DFT results

| crystal | symmetry | method | V/N [Å3/atom] | measured |
|---|---|---|---|---|
| palladium | - | r2SCAN+rVV10 | 15 | volume 14.71 Å³/atom (diffraction) |
| Au$_{5}$Ag$_{6}$Sb$_{3}$ | P3m1 | SevenNet-0 (machine-learned potential) | 20 | - |